First-principles data

Formula, Symmetry, System, Theory, Remark, Computed energy gap [eV], measured
Sc3AlN4, Cmmm, +2% uniaxial strain along [001], GGA-PBE, -, 0.25, -
tungsten disulphide, P6₃/mmc, -0.75% uniaxial strain along [1-100], GW (G0W0@PBE), -, 1.36, "WS2 (layered van der Waals crystal, P63/mmc): band gap 1.4 eV (300 K, ionic liquid-gated ambipolar transistor transfer curves)"
CdZnSe₂, P4̄m2, -, HSE06@PBE, -, 1.74, "CdZnSe2 (alloy, F-43m): band gap 2.1 eV (experimental value quoted from Adachi's 2009 compilation)"
tetragonal germania, -, -, AM05, -, 1.42, band gap 4.68 eV (rutile)
Sr₂MgB₂Se₆, C2/m, -, HSE06+D3(BJ), -, 1.85, -
Al₃NPAs, P3m1, +0.75% uniaxial strain along [0001], vdW-DF-cx, -, 0.00, -
zirconium orthosilicate, R3̄m, at 2 GPa, SCAN, -, 4.22, ZrSiO4 (I41/amd) at ambient pressure: band gap 7.1 eV (estimate from synchrotron-excited luminescence spectra)
B4SbAs3, P-43m, -, HSE, -, 1.69, -
LuGaO₃, P6₃/mmc, "-2.4% biaxial strain in the (11-20) plane, other dimensions held", GGA-PBE, doubtful, 2.82, -
BAlN₂, P3m1, -, GGA-PBEsol, -, 4.02, -
VReSTe₃, P3m1, at 2 GPa, r2SCAN+D3(BJ), -, 0.00, -
HfPtSe4, -, sheet, PBE0@PBE, -, 1.29, -
LaN₃O₆, R3m, "-3.6% biaxial strain in the (0001) plane, other dimensions held", B3LYP, -, 4.44, -
ZrCoBi, F4̄3m, "+1.5% uniaxial strain along [110], other dimensions held", B3LYP, -, 1.84, -
LaLuNb₂O₈, C2, -, HSE06@PBE, -, 5.67, -
zinc-blende GaN, F-43m, -, HSEsol, -, 2.75, "band gap 3.23 eV (zincblende, 298 K)"